compound & symmetry & case & observed & functional & average volume per atom [A^3/atom] \\
\hline
BaPdBi2 & Cmcm, #63 & - & - & PBEsol & 30 \\
YAgAl & P6_3/mmc, #194 & - & - & PET-OMat-S (machine-learned potential) & 22 \\
GaAlBi2 & Ama2 & - & - & PBEsol & 32 \\
Hf6GeAs2 & P-62m, #189 & P-62m ordered phase, 50% dissimilar pairs & - & r2SCAN & 19 \\
Ti2Ag5 & R-3m, #166 & - & - & EAM (force field) & 17 \\
Pb2Mg2SSe3 & P4mm & - & - & BEEF-vdW & 26 \\
C2Cl16Si6 & P-1, #2 & under an applied pressure of 3 GPa & - & HSE06+D3(BJ) & 21 \\
CdZn4Se3Te2 & Cm, #8 & -0.8% isotropic strain within the (001) plane & - & HSE06 & 26 \\
YSc2Si4 & Immm, #71 & - & - & r2SCAN & 18 \\
Zr3AlN & Cmcm, #63 & +3% strain applied along the [001] axis & - & HSE06 & 18 \\
stibnite antimony sulfide & Pnma, #62 & - & volume 24.37 Å³/atom (diffraction) & r²SCAN+D3(BJ) & 24 \\
Sn5SiC4 & Cm, #8 & under an applied pressure of 4 GPa & - & PBEsol & 16 \\
Ba3SiN3 & R-3, #148 & - & - & PBEsol & 22 \\
MnFeZn4 & Immm, #71 & - & - & PET-OMat-S (machine-learned potential) & 14 \\
MoNi4 & I4/m & -2% biaxial strain in the (110) plane & unstrained MoNi4 (I4/m): volume 11.66 Å³/atom (diffraction) & r2SCAN & 11 \\
Co3Zn2Sn & P-3m1, #164 & - & - & optPBE-vdW & 13 \\